First-principles data

- CaHfO3 (space group No. 63): r2SCAN+D3(BJ) volume 12.3 Å³ per atom
- Ag2CuAsSe4 (space group No. 82): SevenNet-0 (machine-learned potential) volume 25.2 Å³ per atom
- ordered CaTe0.25Se0.75 (space group No. 221): DFT (PBEsol) volume 26.9 Å³ per atom
- CaNb2Pt2 (space group I4/mmm): rVV10 volume 21.4 Å³ per atom
- ThOsH6 (space group R-3m), +3% biaxial strain in the (10-10) plane: r2SCAN+rVV10 volume 8.9 Å³ per atom
- Bi2Te3 (space group Pnma): HSE06+D3(BJ) volume 31.8 Å³ per atom [measured: Bi2Te3 (R-3m): volume 33.87 Å³/atom (diffraction)]
- IrGa (space group No. 194): LAK volume 16.5 Å³ per atom [measured: IrGa (Pm-3m): volume 13.55 Å³/atom (diffraction)]
- rutile-type ZrO2 (space group P42/mnm), at 2 GPa: DFT (PBEsol) volume 12.6 Å³ per atom [measured: ZrO2 (P21/c) at ambient pressure: volume 11.88 Å³/atom (diffraction)]
- LaLuNb2S8 (space group No. 82): TM volume 23.1 Å³ per atom
- RbAu2PTe4 (space group I222): r2SCAN-L volume 35.6 Å³ per atom
- SrLu2S2H4 (space group No. 139): DFT (LDA) volume 13.7 Å³ per atom
- Au2PdInSb (space group No. 156): SG4 volume 21.0 Å³ per atom
- BaNbP2O8 (space group C2/m): DFT (PBEsol) volume 14.4 Å³ per atom
- Al2Y (space group I4/mmm): optB88-vdW volume 21.6 Å³ per atom
- ZrTi3Ta4Si4 (space group No. 107): DFT (r2SCAN) volume 16.9 Å³ per atom
- ordered In0.25Ga0.75P (space group No. 6), at 1.5 gigapascals: PET-OMat-S (machine-learned potential) volume 21.8 Å³ per atom